With PBE, we obtain for Rb2CdHfTe4 [P-6m2] a formation energy of -0.54 eV/atom.

Calculations on Ru2PtNiGe4 [Pm] (+2% uniaxial strain along [100], other dimensions held) with AM05 yield a density of states within about 0.4 eV of the Fermi level of 0.448 states/eV per atom.

With PBEsol, we obtain for orthorhombic Ta2AsP [Imm2, No. 44] ((100) biaxial strain, ε = +0.8%) a volume of 16.4 Å³/atom.

When unstrained Zn2Te3O8 (C2/c) is measured, the volume is 14.82 Å³/atom (diffraction). With PBEsol, we obtain for zincospiroffite (Zn2Te3O8) ((001) biaxial strain, ε = +2%) a volume of 14.9 Å³/atom.

Calculations on orthorhombic BaPd2SbBi [Pmm2, No. 25] ((001) biaxial strain, ε = -1.2%) with PBE yield a longest distance from Pd to its first shell of neighbours of 2.816 Å and a strain normal to the (001) plane of 1.387 %.

Calculations on WMoS2Te2 [P-6m2] (at 2 GPa) with PBE+D3(BJ) yield a change in volume of -3.356 %.

With PBE, we obtain for orthorhombic GaIn2As2Sb [Imm2, No. 44] a lattice constant a of 4.371 Å, a lattice constant b of 4.394 Å, a lattice constant c of 18.61 Å, a density of 5.306 g/cm³, a mean distance to the nearest neighbour of 2.644 Å and a shortest distance from As to its first shell of neighbours of 2.570 Å.

Calculations on trigonal Sc2GaN3 [P-3m1, No. 164] with PBEsol yield a volume of 10.6 Å³/atom.

Calculations on hexagonal Ti4C3Si [P63/mmc, No. 194] with PBEsol yield a formation energy of -0.93 eV/atom.

Calculations on Sc2Ti2Se7 [C2/m] with LDA+U yield a volume of 26.0 Å³/atom.

With r²SCAN, we obtain for TiTaNbAl9 [Fmm2] a lattice constant a of 5.413 Å, a lattice constant b of 8.555 Å, a lattice constant c of 16.23 Å, a density of 4.989 g/cm³, a mean distance to the nearest neighbour of 2.698 Å and a shortest distance from Ta to its first shell of neighbours of 2.707 Å.

With PBE, we obtain for cubic PbZrBa2O6 [Fm-3m, No. 225] ((001) biaxial strain, ε = -1%) an energy relative to the unstrained cell of 2.756 meV/atom and a mean in-plane stress, positive in tension of -2.742 GPa.

With MACE-MPA-0 (machine-learned potential), we obtain for RbLiTaNbO6 [R3m] a shear modulus (Hill average) of 36.77 GPa, a Young's modulus (Hill average) of 99.30 GPa, a Poisson's ratio (Hill average) of 0.350, a longitudinal speed of sound in a polycrystal of 5.293 km/s, a transverse speed of sound in a polycrystal of 2.542 km/s and an elastic Debye temperature of 357.5 K.

Calculations on ZrN [P63/mmc] (+2.25% biaxial strain in the (10-10) plane) with r²SCAN yield a lowest optical phonon at the zone centre (negative if imaginary) of 155.8 cm⁻¹.

Calculations on orthorhombic Sn3HfO8 [Pmmm, No. 47] with PBEsol yield a theoretical band gap of 1.55 eV.

Calculations on tetragonal Ti2CN [P4/mmm, No. 123] (uniaxial [100] strain of -1.6%) with PBEsol yield a lattice constant c of 4.258 Å, a density of 5.325 g/cm³, a mean distance to the nearest neighbour of 2.112 Å, a shortest distance from Ti to its first shell of neighbours of 2.112 Å, a longest distance from Ti to its first shell of neighbours of 2.129 Å and a mean transverse strain of 0.342 %.

With HSEsol, we obtain for rhombohedral TiHfCs4Cl12 [R-3m, No. 166] a theoretical band gap of 3.68 eV.

In the lab, unstrained TiC (Fm-3m) shows a volume of 10.13 Å³/atom (diffraction). With MACE-MPA-0 (machine-learned potential), we obtain for cubic TiC (uniaxial [001] strain of -2%) a volume of 10.0 Å³/atom.

Calculations on TiS2 [P-3m1] (-2.4% uniaxial strain along [1-100]) with GFN1-xTB (tight binding) (remark: doubtful: it relaxed to a cell whose proportions differ from the given one's by over 8%) yield a lowest optical phonon at the zone centre (negative if imaginary) of 230.2 cm⁻¹.

With PBE, we obtain for BaPb3S2Se2 [R-3m] an electron effective mass of 0.20 m_e.

With r²SCAN, we obtain for hexagonal Mo2ZrN3 [P6322, No. 182] (+2.4% biaxial (11-20) strain at constant perpendicular cell length) a density of states within about 0.4 eV of the Fermi level of 0.403 states/eV per atom.

Calculations on trigonal MoHfSe3Te [P3m1, No. 156] ((0001) biaxial strain, ε = +3%) with LDA yield a density of states within about 0.2 eV of the Fermi level of 0.335 states/eV per atom.

With WC, we obtain for tetragonal Al8Mn4Sc [I4/mmm, No. 139] (uniaxial [100] strain of +1%) a density of states within about 0.4 eV of the Fermi level of 0.666 states/eV per atom.

Calculations on orthorhombic Ta3SbO10 [Pmm2, No. 25] with PET-MAD-S 1.6 (machine-learned potential) (remark: without LO-TO splitting) yield a highest zone-center phonon of 981 cm-1.

With PBEsol, we obtain for Ni3Au3Sn2 [R-3m] (+3% biaxial strain in the (10-10) plane) a volume of 16.1 Å³/atom.

With GFN1-xTB (tight binding), we obtain for trigonal ReW3S4Se4 [P3m1, No. 156] ((0001) biaxial strain, ε = -2%) a density of states within about 0.4 eV of the Fermi level of 0.290 states/eV per atom.

Experiment gives unstrained Cr2O3 (R-3c) an ordered moment of 2.48 μB (for Cr, by spherical neutron polarimetry). With PBEsol, we obtain for corundum-type Cr2O3 (+2.25% strain along [11-20], no Poisson relaxation) a largest spin moment on one atom of 2.153 μB, an energy relative to the unstrained cell of 4.458 meV/atom and a uniaxial stress, positive in tension of 6.798 GPa.

As measured, GaP0.5As0.5 (alloy, F-43m) has a smallest direct gap of 2.04 eV (polycrystal, 1e+17 carriers per cm³, 300 K, electroreflectance). Calculations on CuPt-ordered Ga2PAs (uniaxial [11-20] strain of +0.5%) with WC yield a theoretical smallest direct gap of 0.584 eV.

Calculations on VW2N3 [R32] (R32 order with 58% unlike pairs) with r²SCAN (remark: doubtful: it includes the strain energy of another functional's geometry) yield a formation energy of -0.65 eV/atom.

When Ga2Y (P6/mmm) is measured, the volume is 21.10 Å³/atom (diffraction). With PBE, we obtain for hexagonal Ga2Y [P6/mmm, No. 191] a volume of 21.1 Å³/atom.

Calculations on monoclinic Sn4CuAu3 [P2/m, No. 10] with PBEsol yield a volume of 21.5 Å³/atom.

With r²SCAN, we obtain for orthorhombic GaIn2AsSb2 [Imm2, No. 44] (+3.6% biaxial (010) strain at constant perpendicular cell length) a lowest optical phonon at the zone centre (negative if imaginary) of 45.70 cm⁻¹.